Simulation summary

K2CdSnI6 (space group R3) was studied in DFT-PBEsol, where its lowest optical phonon frequency at Γ (imaginary shown as negative) equals 26.47 cm-1. C$_3$In$_4$ (space group R$\bar{3}$m, no. 166) was studied in SevenNet-0 (machine-learned potential), where its G$_{VRH}$ equals 50.50 GPa, its Young's modulus (Voigt–Reuss–Hill average) equals 134.6 GPa, its c$_{11}$ equals 206.8 GPa, its c$_{12}$ equals 111.2 GPa, its c$_{13}$ equals 81.62 GPa and its c$_{33}$ equals 241.9 GPa. Within TM, Se$_4$Sn$_3$ (space group C2/m, no. 12) (at 4.5 GPa) is found to have a mean atomic volume of 24.7 Å³ per atom. Fe3Sn2Ge (space group P6/mmm) (spins parallel) was studied in mTASK, where its electronic density of states near the Fermi level (within about 0.2 eV) equals 0.377 states/eV per atom and its largest local magnetic moment (spin contribution) equals 2.633 Bohr magnetons. Hf$_4$TiV (space group Amm2, no. 38) was studied in WC, where its net spin moment equals 0.39 μB per atom. Sr2HfSnO6 (space group Fm-3m) (at 10 GPa) was studied in DFT-PBEsol, where its calculated bandgap equals 4.58 eV. Hg$_2$Sb$_2$Zn (space group P3m1, no. 156) was studied in DFT (r2SCAN), where its mean atomic volume equals 26.2 Å³ per atom. Within vdW-DF3-opt1, AgAl$_2$CuTe$_4$ (space group Aem2, no. 39) (remark: doubtful: it includes the strain energy of another functional's geometry) is found to have an energy relative to the ordered I$\bar{4}$ structure of 35.52 meV per atom. Within DFT (r2SCAN), K2SrTa2O7 (space group I4/mmm) is found to have a mean atomic volume of 14.4 Å³ per atom. As measured, K2SrTa2O7 (I4/mmm) has a volume of 14.42 Å³/atom (diffraction). Within SevenNet-l3i5+D3(BJ) (machine-learned potential), β-krypton(II) fluoride (at 2 GPa) is found to have a mean atomic volume of 19.2 Å³ per atom. O$_3$PbV (space group P2$_1$/m, no. 11) was studied in DFT-PBEsol, where its Debye temperature Θ$_D$ from the average sound velocity equals 297.6 K. Within DFT-PBEsol, AgCu$_4$Pt$_3$ (space group P2/m, no. 10) is found to have a ΔH$_f$ of -0.08 eV/atom. Within HSE03, InGaZnO$_4$ (indium gallium zinc oxide) (space group R3m, no. 160) is found to have a calculated lowest direct bandgap of 2.705 eV. Experiment gives InGaZnO4 (R-3m) a band gap of 3.5 eV (single crystal). Within SevenNet-0 (machine-learned potential), CdF$_6$Pt (space group P$\bar{3}$1c, no. 163) is found to have a bulk elastic modulus of 35 GPa. GdNi3In6 (space group Pmmn) was studied in PBE+U, where its mean atomic volume equals 20.1 Å³ per atom. CuS$_2$Y (space group R$\bar{3}$m, no. 166) was studied in hybrid DFT (HSE06), where its calculated bandgap equals 3.06 eV.